DFT results

Compound	Space group	Case	Functional	Remark	Result	lab value
Ga<sub>4</sub>In<sub>2</sub>PSb<sub>5</sub>	P3m1	+2.4% biaxial strain in the (11-20) plane	DFT (PBEsol)	-	lowest zone-centre optic mode frequency (negative when imaginary) 25.98 cm-1	-
AsCu<sub>2</sub>PSi<sub>2</sub>Ti<sub>2</sub>	P4mm	-	DFT (PBEsol)	without LO-TO splitting	top zone-centre optical mode 382 cm-1	-
NbO<sub>4</sub>Sc	C2/m	-	r2SCAN meta-GGA	without LO-TO splitting	top zone-centre optical mode 865 cm-1	-
Ti3V3Mo2WCo3	Imm2	-	r2SCAN meta-GGA	-	theoretical density 8.684 g/cm3; mean NN distance 2.593 angstrom; unit cell dimension a 4.245 angstrom; b 12.74 angstrom; c lattice constant 6.005 angstrom; Mo–neighbour distance averaged over the 8 closest atoms 2.597 angstrom	-
Cd<sub>3</sub>Te<sub>4</sub>Zn	R3m	-	DFT (PBEsol)	-	incompressibility 43 GPa	-
Cu2ZnSiSeSTe2	Cm	-	r2SCAN meta-GGA	-	mean atomic volume 23 A^3/atom	-
S<sub>2</sub>Sc<sub>2</sub>Te	Immm	+4.5% biaxial strain in the (100) plane, other dimensions held	r2SCAN meta-GGA	without LO-TO splitting	top zone-centre optical mode 281 cm-1	-
Al<sub>3</sub>GaN<sub>2</sub>P<sub>2</sub>	Pm	+3% uniaxial strain along [001]	HSE06 hybrid DFT	-	calculated E<sub>g</sub> 1.3 eV	-
ε-InSe	P-6m2	-1% uniaxial strain along [0001]	PBEsol+D3	-	calculated direct gap E<sub>g</sub>,dir 0.225 eV	unstrained InSe (P-6m2): band gap 1.31 eV (4 K, near-band-edge photoluminescence peak)
AgBaGaZn<sub>2</sub>	Imm2	at 1 GPa	r2SCAN meta-GGA	-	density of electronic states g(E) within roughly 0.2 eV on either side of the Fermi level 0.420 states/eV per atom	-
AuMg<sub>3</sub>Rh<sub>2</sub>	Cmmm	on the lattice of Mg3Rh2Ni	r²SCAN+rVV10	-	calculated E<sub>g</sub> 0.0 eV	-
RbSnS2F	P21/m	-	WC	-	calculated E<sub>g</sub> 1.5 eV	-
Ba<sub>2</sub>Rh	P-3m1	-	PET-OMAD-S (machine-learned potential)	-	mean atomic volume 43 A^3/atom	-
CdSe<sub>4</sub>Zn<sub>3</sub>	R3m	+1.2% biaxial strain in the (11-20) plane	Stillinger-Weber (force field)	without LO-TO splitting	top zone-centre optical mode 325 cm-1	-
Ba<sub>4</sub>Cd<sub>4</sub>Ge<sub>3</sub>Si	I4mm	-	SevenNet-0 (machine-learned potential)	without LO-TO splitting	top zone-centre optical mode 161 cm-1	-
O<sub>4</sub>ScW	Cmmm	-	DFT (PBEsol)	-	mean atomic volume 12 A^3/atom	-